DFT results

| formula | space group | case | theory | remark | bulk modulus [GPa] | expt. |
|---|---|---|---|---|---|---|
| Fe-Pd compound FePd3 | #139 | - | DFT-PBEsol | - | 199 | FePd3 (atomically ordered cubic (Cu3Au type), Pm-3m): bulk modulus = 183 GPa (high-pressure powder neutron diffraction) |
| NaYSSe | R3m | - | SevenNet-l3i5 (machine-learned potential) | - | 41 | - |
| vanadium palladium silicide VPdSi | #62 | - | DFT-r2SCAN | doubtful | 180 | - |
| CV2 | #164 | - | DFT-HSE06 | - | 263 | - |
| Na2GeSSe2 | #36 | - | PET-MAD-S 1.6 (machine-learned potential) | - | 26 | - |
| Mg-Zn-Ga compound MgZnGa | #194 | - | PET-OMat-S (machine-learned potential) | - | 49 | - |
| In2MgSiO6 | #148 | - | MACE-MPA-0 (machine-learned potential) | - | 150 | - |
| indium gallium aluminum antimonide In2Ga2Al3Sb7 | #160 | - | PET-OMat-S (machine-learned potential) | - | 43 | - |
| scandium hafnium phosphide Sc8HfP6 | #148 | at 1.5 gigapascals | PET-OMAD-S (machine-learned potential) | - | 55 | - |
| TiZr3C2Ge2 | #156 | - | PET-MAD-S 1.6 (machine-learned potential) | - | 149 | - |
| Cd3MgSe2Te2 | #156 | - | DFT-r2SCAN | - | 44 | - |
| neodymium manganese iridium arsenide Nd2MnIr4As3 | #115 | - | MACE-MPA-0 (machine-learned potential) | - | 146 | - |
| Al2In4P3As3 | #156 | - | PET-MAD-S 1.6 (machine-learned potential) | - | 65 | - |
| ordered Fe3Ga0.5In0.5 | #123 | in the Fe6GaAl lattice | DFT-PBEsol | - | 234 | - |
| Mn-Co-In compound Mn2Co3In | #65 | - | PET-OMat-S (machine-learned potential) | - | 154 | - |
| Ta-Hf compound Ta4Hf5 | #164 | - | SevenNet-0 (machine-learned potential) | - | 134 | - |